First-principles data

compound & space group & case & theory & remark & result & expt. \\
\hline
wurtzite mercury telluride & - & - & DFT (r2SCAN) & - & mean atomic volume 35.6 Å³/atom & HgTe (F-43m): volume 33.70 Å³/atom (diffraction) \\
Hg$_{3}$ZnTe$_{4}$ & R3m & (11$\bar{2}$0) face, 9.1 Å thick film & N12 & doubtful: it includes the strain energy of another functional's geometry & surface energy γ 0.07 J/m^2 & - \\
BaGeAs & P$\bar{6}$m2 & - & MACE-MPA-0 (machine-learned potential) & - & mean atomic volume 28.9 Å³/atom & - \\
Ge$_{3}$Sb$_{2}$SeTe$_{5}$ & Cm & neutral Cu at an interstitial site, 33-site supercell, all Δμ = 0 relative to the elemental phases & MS1 & doubtful: it includes the strain energy of another functional's geometry & defect formation enthalpy ΔH$_{f}$ 0.99 eV & - \\
Pb$_{4}$SnS$_{5}$ & I4/m & - & r²SCAN+rVV10 & - & mean atomic volume 25.8 Å³/atom & - \\
Ti$_{4}$WRu$_{3}$ & P4/mmm & - & hybrid DFT (HSE06) & doubtful: it includes the strain energy of another functional's geometry & ΔH$_{f}$ -0.73 eV atom⁻¹ & - \\
CsVI$_{3}$ & P6$_{3}$/mmc & (10$\bar{1}$0) face, 13.8 Å thick film & r²SCAN+D3(BJ)-ATM & not the ground state & electron affinity (EA) 2.22 eV & - \\
V$_{3}$B$_{2}$ & P4/mbm & (1 0 1) face, 9.2 Å thick film & DFT-PBEsol & - & average DOS within approximately ±0.2 eV of the Fermi level 0.586 states/eV per atom & - \\
Ag$_{4}$AlGa$_{3}$S$_{8}$ & C2 & - & hybrid DFT (HSE06) & - & ΔH$_{f}$ -0.69 eV atom⁻¹ & - \\
Mg$_{2}$Pd$_{2}$In$_{3}$ & C2/m & (1 0 0) face, 9.1 Å thick film & DFT (r2SCAN) & - & workfunction 3.95 eV & - \\
Sn$_{2}$As$_{2}$Te$_{5}$ & P$\bar{3}$m1 & Cl dopant on a Te site (next to 3 As and 3 Sn), 1 out of 20 & hybrid DFT (HSE06) & doubtful & net μ$_{spin}$ per cell 0.500 Bohr magnetons; highest spin magnetic moment among all atomic sites 0.028 Bohr magnetons & - \\
ordered AlTe$_{0.25}$Se$_{0.25}$S$_{0.5}$ & Cm & - & r²SCAN+D3(BJ) & doubtful & hole effective mass m$_{h}$* harmonically averaged over directions 0.435 m0 & - \\